DFT results

Hg$_2$MgZn$_3$S$_6$ (space group Pm, monoclinic) by GLLB-SC -> m$_h$* (harmonic average over directions) 0.480 m₀
Pt$_2$In (space group P6$_3$/mmc, hexagonal), under 15 GPa by DFT (r2SCAN) -> atomic volume 16 Å³/atom
ZrTa$_2$Fe$_3$ (space group P4/mmm, tetragonal) by DFT (PBEsol) -> softest optical mode frequency at q = 0 (negative if unstable) 69.69 1/cm
In$_3$AuAl$_3$Ge$_2$ (space group P$\bar{6}$2m, hexagonal) by r2SCAN+rVV10 (remark: doubtful: it includes the strain energy of another functional's geometry) -> formation energy from the elements 0.0 eV/atom
ordered Rb$_2$Zr$_{0.5}$Ti$_{0.5}$P$_2$ (space group I222, orthorhombic) by DFT (r2SCAN) -> conduction-band effective mass 1.58 m₀
RbVBr$_3$ (space group P6$_3$/mmc, hexagonal), uniaxial strain ε = +0.75% along [1$\bar{1}$00] by DFT (PBEsol) -> computed bandgap energy 0.2 eV
Cs$_2$PtTe$_2$ (space group Immm, orthorhombic) by hybrid DFT (HSE06) (remark: doubtful: it includes the strain energy of another functional's geometry) -> formation energy from the elements -1.0 eV/atom
ZnWO$_4$ (space group P2/c, monoclinic), under 20 GPa by DFT (PBEsol) (remark: doubtful) -> m$_h$* (harmonic average over directions) 2.053 m₀
CoCl$_2$ (space group Fm$\bar{3}$m, cubic) by r2SCAN+rVV10 (remark: not the ground state) -> atomic volume 19 Å³/atom [experiment: CoCl2 (R-3m): volume 21.09 Å³/atom (diffraction)]
ordered Ba$_{1.5}$Sr$_{0.5}$WO$_3$F$_4$ (space group P1, triclinic) by DFT (PBEsol) -> formation energy from the elements -3.2 eV/atom
BaZnCd$_6$ (space group P4/mmm, tetragonal), (110) biaxial strain, ε$_∥$ = +2%, ε$_⊥$ = 0 by hybrid DFT (HSE06) -> computed bandgap energy 0.0 eV
LiInGeSe4 (space group I-4) by hybrid DFT (HSE06) -> computed smallest direct gap 2.566 eV, m$_h$* (harmonic average over directions) 0.493 m₀
GeZnSi2O6 (space group P3m1, No. 156) by DFT (LDA) (remark: doubtful: it includes the strain energy of another functional's geometry) -> formation energy from the elements -1.9 eV/atom
CaCoS$_2$O$_8$ (space group C2/m, monoclinic), uniaxial strain ε = +1% along [100] by PBEsol+DMFT -> long-time d-shell moment in the paramagnet (maximum over sites) 2.886 μB, maximum short-time (τ = 0) d-shell moment 2.906 μB
La2InGaC2O2 (space group P3m1) by RPA@r2SCAN (remark: doubtful: it includes the strain energy of another functional's geometry) -> formation energy from the elements -1.2 eV/atom
CuAg5 (space group Cmmm) by PET-OMat-S (machine-learned potential) -> atomic volume 17 Å³/atom